Cd4TeSe3(001) surface (space group #25), outermost layer half a layer of Cd, subsurface 2 Se, from the bulk band edges / HSE06 / valence band maximum below the vacuum level 5.7 eV
corundum-type diindium trioxide (space group #167), N_O defect / r2SCAN with HSE06 band edges / PL band width W(300 K) for hole capture by the -1 state 0.52 eV
LuTa0.75Nb0.25O4 (space group #15), randomly substituted solid solution / r2SCAN / volume per atom 12 Å3/atom
C15 LaRh2(100) surface (space group #227), outermost layer half a layer of Rh, subsurface La / r2SCAN / azimuthally averaged tensile surface stress 2.2 N/m
Li4InAsO6 (space group C2), Si on As's site, in the growth that favours it most / r2SCAN with HSE06 band edges (remark: further charges may be stable) / E_form (EF at midgap) 0.37 eV
Sc3MnGa3Ge2 (space group P-62m), neutral Ga vacancy, Ga-rich / r2SCAN (remark: ends as Mn on Ga's site beside a vacancy of Mn) / defect formation energy (no ionic relaxation) 1.62 eV / change in total magnetic moment 0.7 Bohr magnetons
ZrSiS (zirconium silicon sulfide) (space group #129) / r2SCAN / volume per atom 17 Å3/atom [measured: volume = 16.86 Å³/atom (diffraction)]
thortveitite (Sc2Si2O7) (space group C2/m), interstitial H / r2SCAN with HSE06 band edges / (+/-) level relative to the valence band maximum 4.46 eV / (+/-) level's depth below the conduction band minimum 1.93 eV